Measurements on GaTeCl (Pnnm) find a volume of 28.80 Å³/atom (diffraction). PET-MAD-S 1.6+D3(BJ) (machine-learned potential) gives GaTeCl (Pnnm) a volume of 29.0 Å³ per atom. As measured, In0.5Ga0.5N (alloy, wurtzite, P63mc) has a band gap of 1.75 eV (film, 295 K, optical absorption). HSE06@PBE predicts that InGaN2 (indium gallium nitride) (P-4m2) has a calculated widest gap near the Fermi level of 1.158 eV and a calculated gap between filled and empty levels of 1.158 eV. optB86b-vdW predicts that the neutral indium vacancy (site 1 of 2) in In2ScN3 (indium scandium nitride) (Cmc2_1) (24-site supercell) has a calculated widest gap near the Fermi level of 0.463 eV and a calculated gap between filled and empty levels of 0.041 eV. DFT-r2SCAN predicts that the (010) surface of SnGeN2 (Ima2) (t_film = 3.8 Å) has a surface energy of 1.17 J/m². HSE03 gives a niobium atom occupying a selenium lattice site in magnesium selenate (Cmcm) (sublattice concentration 1/6) a calculated widest gap near the Fermi level of 3.734 eV, a calculated gap between filled and empty levels of 0.436 eV, a net spin moment of the cell of 1 μB and a largest spin moment on one atom of 0.361 μB. AM05 gives a (111)-oriented slab of magnesium silicide (thickness of about 15 Å, with substitution of the outermost Mg by Be) an electron affinity of 4.50 eV. HSE06@PBE gives a sheet of MoSSe (P-3m1) (2 layers) an ionization potential of 5.95 eV. Experiment gives bulk Cu (Fm-3m) a band gap of 0 eV (a metal, no gap). revPBE gives the (111) surface of copper (Fm-3m) (t_film = 16.8 Å) a calculated band gap of 0.00 eV. Experimentally, KTaO3 (Pm-3m) has a band gap of 3.5 eV (perovskite, approximate). DFT-HSE06 predicts that perovskite KTO has a calculated widest gap near the Fermi level of 3.503 eV and a calculated gap between filled and empty levels of 3.503 eV. RPBE gives an antimony atom occupying a vanadium lattice site in VNbCN (R3m) (25% Sb doping) a density of states within about 0.4 eV of the Fermi level of 0.433 states/eV per atom. DFT-PBE gives HgZn7Se4S4 (Pm) a calculated band gap of 1.01 eV. AM05 predicts that a selenium atom occupying a sulfur lattice site in pyrite copper disulfide (sublattice concentration 1/16) (remark: doubtful: it includes the strain energy of another functional's geometry) has a substitution energy of 0.12 eV.